First-principles data

Zn₃HgS₂Se₂ (R3m, no. 160) by optB86b-vdW (remark: doubtful: it includes the strain energy of another functional's geometry) → formation energy from the elements -0.6 eV atom⁻¹
HfTi₂N₂ (Immm, no. 71), at a pressure of 7.5 GPa by PBEsol → softest optical mode frequency at q = 0 (negative if unstable) 164.0 1/cm
MgNiSi (P4/nmm, no. 129) by PET-OMAD-S (machine-learned potential) → bulk modulus 89 GPa
Pb4SnSe2Te3 (R3m) by LDA (remark: doubtful) → hole conductivity effective mass (directional harmonic mean) 0.116 m₀
BaMgAu (P4/nmm) by LDA (remark: doubtful: it includes the strain energy of another functional's geometry) → formation energy from the elements -0.6 eV atom⁻¹
LaPdGaZn (R3m, no. 160) by MS2 → near-Fermi-level density of states (DOS, window half-width ≈ 0.2 eV) 0.827 states/eV per atom, mean Fermi velocity ⟨vF⟩ 4.041 10⁵ m/s
Cs₂NaAlBr₆ (Fm3̄m, no. 225) by r2SCAN (remark: doubtful) → hole conductivity effective mass (directional harmonic mean) 1.288 m₀
SrSc₂HfO₆ (R3̄, no. 148) by PBEsol → elastic stiffness c33 133.1 GPa, elastic stiffness c44 31.37 GPa, VRH Poisson's ratio 0.268, longitudinal wave velocity of the polycrystalline aggregate 5.966 km/s, S-wave velocity of the polycrystalline material 3.361 km/s, θD from the mean sound velocity 452.8 K
ordered Mg₀.₅Hg₀.₅S (Pmc2₁, no. 26) by LDA → formation energy from the elements -0.9 eV atom⁻¹
CdZn₄Se₃Te₂ (R3m, no. 160) by r2SCAN → mean atomic volume 26 Å³/atom
MgLu₂GeO₆ (R3, no. 146), under biaxial strain of +2.4% in the (0001) plane, other dimensions fixed by HSE06 → calculated min. direct gap 5.467 eV
CsKLi₂Se₂ (P4mm, no. 99) by PBEsol → mean atomic volume 26 Å³/atom
Al2S3 (Imm2), on the lattice of Al2Se3 by DSH → calculated bandgap 4.1 eV; vs experiment: unstrained Al2S3 (wurtzite): band gap = 4.1 eV (298 K)
CsCl-type YAl by PBEsol → mean atomic volume 23 Å³/atom
NbIO₄F₂ (P1, no. 1) by r2SCAN+D3(BJ) (remark: doubtful) → hole conductivity effective mass (directional harmonic mean) 1.337 m₀
ordered Mg₀.₈Cd₀.₂S (R3m, no. 160), fixed Mg₄CdSe₅ cell by HSE06 → calculated bandgap 2.9 eV
BaYPt₂ (P4/mmm, no. 123) by PET-MAD-S 1.6 (machine-learned potential) → formation energy from the elements -1.1 eV atom⁻¹
BaSr₃Mg₂As₃P (Cm, no. 8) by r2SCAN → average distance from As to its 2 nearest neighbors 2.773 Å, average distance from P to its 2 nearest neighbors 2.609 Å
SnTe₃ (P4/mmm, no. 123) by r2SCAN (remark: without LO-TO splitting) → highest-frequency Γ mode without LO–TO splitting 143 1/cm
HfSeH2 (Pmn21), -2% uniaxial strain along [100] by HSE06 → calculated bandgap 0.7 eV
CrAsSiO (P4/nmm, no. 129) by CHGNet 0.3.0 (machine-learned potential) (remark: doubtful: it relaxed to a cell whose proportions differ from the given one's by over 8%) → mean atomic volume 19 Å³/atom
ordered Ta₀.₆₂₅Nb₀.₃₇₅ (P4/mmm, no. 123) by r2SCAN → near-Fermi-level density of states (DOS, window half-width ≈ 0.2 eV) 1.342 states/eV per atom
Hf4Nb3 (I4/mmm) by HSE06 → formation energy from the elements 0.2 eV atom⁻¹
NbRh (P4/mmm, no. 123), under +1.2% shear between [100] and [001] by r2SCAN (remark: without LO-TO splitting) → highest-frequency Γ mode without LO–TO splitting 219 1/cm
SrCu4Sb2 (R-3m), on the lattice of SrCu4As2 by PBEsol (remark: without LO-TO splitting) → highest-frequency Γ mode without LO–TO splitting 250 1/cm
RuRh₃Al₄ (P4/mmm, no. 123), fixed RuCo₃Al₄ cell by LDA → near-Fermi-level density of states (DOS, window half-width ≈ 0.2 eV) 0.191 states/eV per atom
SrAuSi (I4̄m2, no. 119) by PET-MAD-S 1.6 (machine-learned potential) → elastic stiffness c44 28.90 GPa, VRH Poisson's ratio 0.294, longitudinal wave velocity of the polycrystalline aggregate 3.778 km/s, S-wave velocity of the polycrystalline material 2.039 km/s, θD from the mean sound velocity 233.1 K
Al₄P₂AsSb (P4̄m2, no. 115) by r2SCAN → formation energy from the elements -0.6 eV atom⁻¹
SrRu₃Ga₂ (P6/mmm, no. 191) by HSE06 (remark: doubtful) → mean atomic volume 18 Å³/atom
Zn2SiO4 (Pbam) by r2SCAN+rVV10 → mean atomic volume 9 Å³/atom; vs experiment: Zn2SiO4 (R-3): volume = 12.42 Å³/atom (diffraction)
ordered Sc₀.₅Al₀.₅N (C2/m, no. 12) by PET-MAD-S 1.6 (machine-learned potential) → mean atomic volume 12 Å³/atom
Zr4CN2O (P2/m) by TM → near-Fermi-level density of states (DOS, window half-width ≈ 0.2 eV) 0.299 states/eV per atom